With HSE, we obtain for CaAu4Sb2 (calcium gold antimonide) (R-3m) a volume of 22.5 Å³/atom. Calculations on Sc2S (scandium sulfide) (P-3m1) with GGA-PBEsol yield a volume of 20.0 Å³/atom. Calculations on Na2BaS2 (sodium barium sulfide) (I4/mmm) with HSE yield a volume of 24.7 Å³/atom. With Stillinger-Weber (force field), we obtain for ordered Cd0.2Zn0.8Se (R3m) ((0001) biaxial strain, ε = -2.25%) a volume of 23.0 Å³/atom. In the lab, MoGe2 (Pnma) shows a volume of 15.65 Å³/atom (diffraction). With MS2, we obtain for C11b MoGe2 a volume of 14.9 Å³/atom. Calculations on TiGeSi2O8 (Immm) with GGA-PBEsol yield a volume of 8.9 Å³/atom. Experiment gives unstrained SnTe (Fm-3m) a volume of 31.55 Å³/atom (diffraction). Calculations on beta-SnTe (uniaxially strained by -2.25% along [001]) with HISS yield a volume of 31.8 Å³/atom. Calculations on SnPtS2TeSe (C2/m) (+2.4% uniaxial strain along [010]) with r2SCAN+D3(BJ) yield a volume of 24.2 Å³/atom. With r²SCAN, we obtain for the La-Pd-Ga-Al compound LaPdGa2Al4 (P4/mmm) a volume of 18.9 Å³/atom. Calculations on ScAlF6 (scandium aluminum fluoride) (Fm-3m) with PET-MAD-S 1.6 (machine-learned potential) yield a volume of 13.9 Å³/atom. Experiment gives BaAlBO3F2 (P63/m) a volume of 12.12 Å³/atom (diffraction). Calculations on BaAlBO3F2 (P63/m) with PET-MAD-S 1.6+D3(BJ) (machine-learned potential) yield a volume of 11.9 Å³/atom. Calculations on RbNaH2I4 (I222) with HISS yield a volume of 36.4 Å³/atom. Calculations on WTaGeSi3 (Amm2) with DFT-LDA yield a volume of 14.0 Å³/atom. With TM, we obtain for the Sc-Pt-Ag compound Sc2PtAg (P4/mmm) a volume of 18.5 Å³/atom. With TM, we obtain for ZrTaSi (zirconium tantalum silicide) (P4/nmm) a volume of 17.9 Å³/atom. Measurements on SiO2 (C2/c) find a volume of 12.71 Å³/atom (diffraction). With non-SCC DFTB (tight binding), we obtain for coesite (SiO2) a volume of 11.0 Å³/atom. With PET-MAD-S 1.6 (machine-learned potential), we obtain for ordered Mg0.25Cd0.75Te (R3m) a volume of 34.8 Å³/atom. With r²SCAN, we obtain for InAu2AsS4 (P1) (at a pressure of 4 GPa) a volume of 21.0 Å³/atom. With r²SCAN, we obtain for Sr2In3Sn (Cm) a volume of 30.3 Å³/atom. With rVV10, we obtain for MgBiSbF12 (P1) a volume of 13.7 Å³/atom. Calculations on LaSc4P4As (Imm2) with r²SCAN yield a volume of 21.0 Å³/atom. With MACE-MPA-0+D3(BJ) (machine-learned potential), we obtain for Ba2HfZrO6 (Fm-3m) a volume of 14.9 Å³/atom. Calculations on the Mg-Sc-Hf compound MgSc2Hf (Cmmm) with HSE yield a volume of 23.6 Å³/atom. Calculations on ScBi2O4Br (P4/mmm) with PET-MAD-S 1.6 (machine-learned potential) yield a volume of 16.4 Å³/atom.